DFT results

monoclinic IrSrBa$_{3}$ (space group No. 9)
functional: r²SCAN+rVV10
formation energy: -0.2 eV per atom

rhombohedral Al$_{2}$Au$_{4}$MgSr (space group No. 166)
functional: r2SCAN
interband ε2 (3 eV): 7.8
interband ε2 (5 eV): 4.1

cubic MnSrO$_{3}$
functional: r²SCAN+U
calculated band gap: 0.8 eV
observed: MnSrO3 (4H hexagonal perovskite, P63/mmc): band gap 2.5 eV (film, UV-Vis transmission)

triclinic C$_{14}$H$_{13}$N$_{5}$OZn (space group No. 2)
functional: r²SCAN+rVV10
gap slope with pressure: -47.8 meV/GPa
calculated gap slope with log volume: 0.68 eV
calculated least direct gap slope with log volume: 0.78 eV
hydrostatic bulk modulus: 14.2 GPa

K3LiNp2Te6 (space group C2/m)
functional: r²SCAN+rVV10
electron mass (along a): 44 m_e

monoclinic PuH$_{2}$CP$_{2}$O$_{6}$ (space group No. 12)
functional: r2SCAN
effective density of valence states at 300 K: 3.4e+20 per cm³
distance to the next valence band of its spin: 0.05 eV
distance to the valence top of the other spin: 0.50 eV

Ca3Ga2Cl8 (space group C2/m)
functional: r²SCAN+rVV10
electron mass within layers: 0.73 m_e
electron density of states mass: 0.74 m_e
effective density of conduction states at 300 K: 1.6e+19 per cm³
distance to the next conduction band: 0.29 eV
hole mass: 3.1 m_e
hole mass within layers: 4.5 m_e

monoclinic VNiO$_{4}$ (space group No. 8)
functional: r²SCAN+U shifted to the HSE06 gap
refractive index at 589 nm (at 51° from a): 3.23
refractive index at 589 nm (at 11° from c): 3.69
refractive index at 589 nm (along b): 3.76